Calculated properties

## hexagonal zinc metatitanate, [0001] axis strained uniaxially by +1.5%
PET-OMat-S+D3(BJ) (machine-learned potential) results
average volume per atom: 10.6 A^3/atom

## rock-salt tantalum(IV) carbide
HISS results
average volume per atom: 10.9 A^3/atom
experimental value: volume = 11.04 Å³/atom (diffraction)

## LaRhP in P-6m2, #187
rev-vdW-DF2 results
average volume per atom: 20.5 A^3/atom

## LaSbO4 in I41/a
r2SCAN+D3(BJ)-ATM results
average volume per atom: 14.3 A^3/atom

## W₂Au₃Zn in P4/mmm, #123
LDA results
average volume per atom: 15.4 A^3/atom

## HgSe (mercury(II) selenide) in P4₂/mnm, #136
r²SCAN results
average volume per atom: 31.1 A^3/atom
experimental value: HgSe (F-43m): volume = 27.98 Å³/atom (diffraction)

## NaSrAt₃ in P6₃/mmc, #194, pressurized to 3 GPa
GGA-PBEsol results
average volume per atom: 41.8 A^3/atom

## MgYZnGe₂ in P3m1, #156
GGA-PBEsol results
average volume per atom: 21.0 A^3/atom

## NiSnF₆ in R-3, #148, [0001] axis strained uniaxially by -1%
r²SCAN results
average volume per atom: 12.9 A^3/atom
experimental value: unstrained NiSnF6 (R-3): volume = 13.18 Å³/atom (diffraction)

## ZrNbAs2 in P63mc
SevenNet-l3i5 (machine-learned potential) results
average volume per atom: 19.3 A^3/atom

## W₂Al in I4/mmm, #139
r²SCAN results
average volume per atom: 15.5 A^3/atom

## In2O3 in P63/mmc, at 6 GPa
LDA results
average volume per atom: 12.6 A^3/atom
experimental value: In2O3 (R-3c) at ambient pressure: volume = 12.61 Å³/atom (diffraction)

## In2Al3P5 in I-4m2, at 3 GPa
PET-MAD-S 1.6 (machine-learned potential) results
average volume per atom: 21.7 A^3/atom

## TiPd7 in Fm-3m
PET-OMat-S (machine-learned potential) results
average volume per atom: 15.2 A^3/atom

## V₅Mo₃ in P4/mmm, #123
r²SCAN results
average volume per atom: 14.0 A^3/atom

## Co3MoN4 in Pmn21
r2SCAN+rVV10 results
average volume per atom: 9.8 A^3/atom

## BaAgAuTe2 in Cmme
optPBE-vdW results
average volume per atom: 31.1 A^3/atom

## Ag3PO4 in I-42m
LDA results
average volume per atom: 13.4 A^3/atom
experimental value: Ag3PO4 (P-43n): volume = 13.68 Å³/atom (diffraction)

## Zr₂VB₄ in Immm, #71, ε_biax = -2.4% in the (001) plane
r2SCAN+rVV10 results
average volume per atom: 10.7 A^3/atom

## MgZnO2 in Pmn21, +0.8% biaxial strain in the (001) plane
GGA-PBEsol results
average volume per atom: 12.4 A^3/atom

## Cu2NiSiO4 in P2/m, -0.8% uniaxial strain along [001]
GGA-PBEsol results
average volume per atom: 9.9 A^3/atom

## ZnHfO3 in R3c
PBEsol+U results
average volume per atom: 11.5 A^3/atom

## marcasite-type ruthenium dinitride
SCAN results
average volume per atom: 9.0 A^3/atom

## Ti₂ZnSn in I4/mmm, #139
HSE12 results
average volume per atom: 17.0 A^3/atom